compound, symmetry, case, theory, remark, result, observed
Au2MgSiSe2Te2, C2, -, B3LYP, -, calculated minimum direct energy gap 2.768 eV, -
isoferroplatinum (FePt₃), -, uniaxial strain ε = +3% along [110], r2SCAN, not the ground state, density ρ 17.93 g/cm³; mean nearest-neighbour distance 2.742 Å; shortest bond length from Fe to its first coordination sphere 2.742 Å; maximum first-shell bond length around iron 2.833 Å; mean ε_trans -1.014 %, "unstrained FePt3 (isoferroplatinum, Pm-3m): density 18.41 g/cm³ (calculated from X-ray cell)"
Rh2Ni3, Immm, -1.5% biaxial strain in the (100) plane, r2SCAN, doubtful: two programs disagree under PBEsol, mean in-plane stress σ∥ (positive = tensile) -6.746 GPa, -
Lu2BiTe, R-3m, -, r2SCAN, -, lowest zone-center optical phonon frequency (negative if imaginary) 73.66 cm⁻¹, -
zinc selenide, P6₃/mmc, -, optB88-vdW, -, N(E) within ~0.2 eV of EF 0.141 states/eV per atom; ΔE relative to the WZ phase 221.5 meV per atom, -
Ca-Sc-Zn compound CaScZn₄, Pmmm, +1% equibiaxial strain in (001), r2SCAN, -, lattice parameter a 3.372 Å; length of lattice vector b 4.436 Å; c-axis length 7.652 Å; density ρ 5.028 g/cm³; mean nearest-neighbour distance 2.678 Å; shortest bond length from Ca to its first coordination sphere 3.097 Å, -
Nb₄InZnC₂ (niobium indium zinc carbide), P6̄m2, -, PBEsol, -, calculated E_gap 0.0 eV, -
Fr2Na3I2Br3, C2/m, -, PBEsol, doubtful, directionally averaged hole effective mass (harmonic mean) 1.332 m_0, -
ordered In₀.₇₅Al₀.₂₅P₀.₂₅As₀.₇₅, R3m, uniaxial strain ε = -1.5% along [11̄00], PBEsol, without LO-TO splitting, highest Γ-point phonon frequency 357 cm⁻¹, -
silver tetracyanoborate, P4̄3m, uniaxial strain ε = -1% along [001], LDA, -, calculated minimum direct energy gap 4.338 eV, -
InGa₂PBi₂, P3m1, -, PET-MAD-S 1.6 (machine-learned potential), -, volume per atom 30 Å3/atom, -
Ga₄As₃Bi, P4̄3m, -, PBEsol, -, formation energy from the elements -0.2 eV/atom, -
Rh-Ni compound RhNi₃, I4/mmm, -, PBEsol, -, magnetization M 0.7 Bohr magnetons per atom, -
Al₄NAs₂P, R3m, -, HSE06, -, calculated E_gap 0.4 eV, -
Na2PdS2, Cmc21, -, SevenNet-l3i5 (machine-learned potential), -, polycrystalline shear modulus in the Voigt-Reuss-Hill approximation 10.69 GPa; E_Hill 29.16 GPa; isotropic Poisson ratio (VRH) 0.364; polycrystalline longitudinal elastic wave velocity vl 3.787 km/s; vt (polycrystal) 1.752 km/s; ΘD (elastic) 214.2 K, -
gamma-tellurium dioxide, -, uniaxial strain ε = -1.2% along [100], HSE06, -, calculated E_gap 4.2 eV, "unstrained TeO2 (α, P41212): optical gap 3.75 eV"
NaTlSSe, I2₁2₁2₁, -, r2SCAN+D3(BJ)-ATM+SOC, doubtful: it includes the strain energy of another functional's geometry, formation energy from the elements -0.7 eV/atom, -
InGaAl2P4, Amm2, -, HLE17, -, calculated E_gap 1.9 eV, -
AlN, P42/mnm, +2% biaxial strain in the (110) plane, PBEsol, -, "lowest zone-center optical phonon frequency (negative if imaginary) 148.9 cm⁻¹; κl,avg (300 K) 186.3 W m-1 K-1; lattice thermal conductivity perpendicular to the c axis at 300 K 161.5 W m-1 K-1; phonon thermal conductivity along the c-axis at 300 K 235.8 W m-1 K-1; Tr(κL)/3 at 300 K with zero isotopic mass variance 186.4 W m-1 K-1", "unstrained AlN (2H, P63mc): thermal conductivity 2.85 W/(cm K); unstrained AlN (P63mc): thermal conductivity 285 W/(m K) (300 K), thermal conductivity 180 W/(m K) (substrate ceramic)"
Si, Ia-3, -, PBEsol, "doubtful: two programs disagree under PBEsol; metallic, and in good metals electrons carry most of the heat; the lattice part leaves out scattering by electrons, so may be too high", "κl,avg (300 K) 16.63 W m-1 K-1; Tr(κL)/3 at 300 K with zero isotopic mass variance 16.90 W m-1 K-1", "thermal conductivity 20 W/(m K) (polycrystal, 300 K, measured total)"
Cd₂Zr₃O₈ (cadmium zirconium oxide), C2/m, uniaxial strain ε = -1.6% along [001], PBEsol, -, "lowest zone-center optical phonon frequency (negative if imaginary) 86.62 cm⁻¹; average electronic part of the relative permittivity 4.562; n_avg (long-wavelength limit, mean over directions) 2.136", -
ordered In₀.₂₅Ga₀.₇₅As₀.₂₅Sb₀.₇₅, R3m, -1.5% equibiaxial strain in (0001), r2SCAN, -, lowest zone-center optical phonon frequency (negative if imaginary) 32.52 cm⁻¹, -
alpha-vanadium(V) oxide, -, +3% equibiaxial strain in (100), r2SCANh, -, calculated minimum direct energy gap 3.505 eV, "unstrained V2O5 (Pmmn): smallest direct gap 2.3 eV (powder, diffuse reflectance)"
Y₂ZrC₃ (yttrium zirconium carbide), I4/mmm, -, HSE06, -, lowest zone-center optical phonon frequency (negative if imaginary) 144.0 cm⁻¹, -